1. calcite-type scandium orthoborate: PBEsol (remark: without LO-TO splitting) top zone-centre optical mode 1216 cm⁻¹
2. hafnium(IV) sulfide (Pca2_1): SCAN calculated band gap 1.5 eV [lab value: HfS2 (P-3m1): band gap 2.06 eV (20 K, transmittance and thermoreflectance)]
3. SrMgPO4F (C2/c): HSE06 (remark: without LO-TO splitting) top zone-centre optical mode 1066 cm⁻¹
4. NaInGeF6 (P312), on the lattice of NaInSnF6: PBEsol lowest zone-center optical phonon frequency (negative if imaginary) 37.86 cm⁻¹, orientationally averaged electronic relative permittivity ε_r,∞ 2.309, polarization-averaged long-wavelength refractive index 1.520, signed birefringence (n_ε − n_ω) 0.016
5. MnPtF6 (R-3), uniaxial strain ∥ [11-20]: +3%, transverse dimensions constant: PET-OMat-S (machine-learned potential) highest Γ-point phonon frequency of the simulation cell 605.1 cm⁻¹, energy relative to the unstrained structure 1.778 meV per atom, applied uniaxial stress (σ > 0 for tension) 1.232 GPa
6. ordered Ca0.5Sr0.5F (R-3m): PET-MAD-S 1.6 (machine-learned potential) B_0 46 GPa
7. Nb3TiCN2 (Imm2): r2SCAN+SOC density of states within about 0.2 eV of the Fermi energy 0.457 states/eV per atom
8. Hg2STe (P3m1): PBEsol0+SOC atomic volume 29 Å³ per atom
9. AlClIBr (P1): r2SCAN+D3(BJ) (remark: doubtful) electron effective mass m* 0.98 mₑ
10. CaZnGe (Cmcm): HISS density of states within about 0.4 eV of the Fermi energy 0.134 states/eV per atom
11. InGa3P3As (R3m): optB86b-vdW calculated direct gap E_g,dir 0.277 eV
12. iron monoselenide (P6_3/mmc): PBEsol (remark: without LO-TO splitting) top zone-centre optical mode 211 cm⁻¹
13. Ag9Au (P4/mmm): LDA (remark: doubtful: it includes the strain energy of another functional's geometry) E_f 0.0 eV/atom
14. ordered RuAl0.5Ga0.5 (P4/mmm): r2SCAN density of states within about 0.4 eV of the Fermi energy 0.766 states/eV per atom, G_H 112.2 GPa, E_VRH 289.0 GPa, highest Γ-point phonon frequency of the simulation cell 346.5 cm⁻¹, enthalpy of mixing ΔH_mix from the Pm-3m end members RuAl and RuGa -5.529 meV per atom, Voigt-Reuss-Hill Poisson ratio ν_VRH 0.287
15. Pt5Cu (P-62m): EAM (force field) atomic volume 14 Å³ per atom
16. Al2RuPd (Fm-3m): WC (remark: doubtful) mean carrier speed at the Fermi energy 5.140 10⁵ m/s
17. GdTeSe2O (P4/nmm): PBEsol lowest zone-center optical phonon frequency (negative if imaginary) 35.34 cm⁻¹
18. WCu5 (P-62m), constrained to the WRu5 lattice: r2SCAN (remark: doubtful) c-axis Drude plasma frequency 2.906 eV
19. L12 Fe3Ga: r2SCAN (remark: without LO-TO splitting) top zone-centre optical mode 309 cm⁻¹
20. Mg5CdS2Se2Te2 (P1), on the lattice of Mg5ZnS2Se2Te2: r2SCANh calculated band gap 2.9 eV
21. NaLi5O6 (Cm): MACE-MPA-0 (machine-learned potential) atomic volume 10 Å³ per atom
22. CoSn4 (Ccce): PBEsol unit cell dimension a 6.181 angstrom, b-axis length 11.45 angstrom, lattice constant c 6.109 angstrom, density 8.201 g/cm³, mean nearest-neighbour (NN) spacing 2.654 angstrom
23. Sc3C2 (R-3c): PBEsol atomic volume 15 Å³ per atom
24. La2NiCuGe2 (P-6m2): HSE06 atomic volume 22 Å³ per atom
25. ordered W0.5Mo0.5GeSi (Amm2): r2SCAN+SOC atomic volume 14 Å³ per atom
26. scheelite-type LuVO4 (I41/a): PBEsol calculated direct gap E_g,dir 2.547 eV [lab value: LuVO4 (I41/amd): band gap 3.8 eV (single crystal)]
27. ordered Hf1.5Zr0.5NS (P3m1), constrained to the Hf3ZrC2S2 lattice: HISS calculated band gap 0.0 eV
28. BeNa2SnS4 (I-4): r2SCAN density 2.788 g/cm³, mean nearest-neighbour (NN) spacing 2.323 angstrom, unit cell dimension a 6.304 angstrom, lattice constant c 9.051 angstrom, average of the 4 shortest interatomic distances from the Na site 2.783 angstrom
29. SrLa2Al2 (Cmmm): PET-MAD-S 1.6 (machine-learned potential) B_0 30 GPa
30. AgCa2GaSe4 (I-42m): HSE06 calculated direct gap E_g,dir 2.597 eV, hole effective mass m_h* harmonically averaged over directions 2.097 mₑ
31. Mg3CuAl3Ge2 (P-62m): PBEsol (remark: without LO-TO splitting) top zone-centre optical mode 327 cm⁻¹
32. V2Ni (Fmmm): PBEsol density of states within about 0.2 eV of the Fermi energy 0.988 states/eV per atom, mean carrier speed at the Fermi energy 3.357 10⁵ m/s, G_H 73.15 GPa, E_VRH 197.1 GPa, Voigt-Reuss-Hill Poisson ratio ν_VRH 0.347, polycrystalline longitudinal sound velocity 6.479 km/s